| Formula | Space group | System | Method | Remark | Result | observed |
|---|---|---|---|---|---|---|
| Hf2PtNiGe2 | R3m | (11-20) surface, 6.3-Å-thick slab | SevenNet-0 (machine-learned potential) | - | surface energy σ 1.50 J/m² | - |
| Sc3MgC | Pm-3m | - | vdW-DF-cx | - | average volume per atom 19.3 Å3/atom | - |
| RuTe2 | Pa-3 | - | r²SCAN | - | average volume per atom 22.3 Å3/atom | volume 21.75 Å³/atom (diffraction) |
| In3As2Sb | P1 | neutral arsenic-on-antimony antisite defect (site 2 of 2), 24-site supercell | HSE06 | - | calculated E_gap (HOMO-LUMO) 0.019 eV | - |
| Ta5Al2C3 | R-3m | - | SCAN | - | D(E) averaged from about 0.4 eV below to about 0.4 eV above E_F 0.222 states/eV per atom | - |
| HfGeSi4N8 | Pm | - | PBEsol | doubtful | formation energy -1.06 eV/atom | - |
| ordered K2Se1.5S1.5 | P1 | - | PBE+D4 | - | electron band mass 0.48 mₑ | - |
| TiTaNb2C4 | P4mm | - | r²SCAN | - | D(E) averaged from about 0.2 eV below to about 0.2 eV above E_F 0.331 states/eV per atom | - |